First-principles data

D03-ordered Fe3Al by HSE -> average volume per atom 12.8 Å3/atom
monoclinic ordered In0.5Ga0.25Al0.25As in #8 by DFT-LDA -> average volume per atom 25.1 Å3/atom
rhombohedral HgInPSe in #160 by GGA-PBEsol -> average volume per atom 26.9 Å3/atom
orthorhombic V3Mo in #71 by PET-OMAD-S (machine-learned potential) -> average volume per atom 13.5 Å3/atom
HfTiN2S in I4mm, -0.5% biaxial strain in the (001) plane by PET-OMAD-S (machine-learned potential) -> average volume per atom 17.9 Å3/atom
tetragonal BaLuF5 in #123 by PET-MAD-S 1.6 (machine-learned potential) -> average volume per atom 13.7 Å3/atom
pyrite-type SiO2 by PBE0 -> average volume per atom 7.2 Å3/atom [expt.: SiO2 (P3221): volume = 13.03 Å³/atom (diffraction)]
tetragonal AuCuIn4 in #123 by r²SCAN -> average volume per atom 22.2 Å3/atom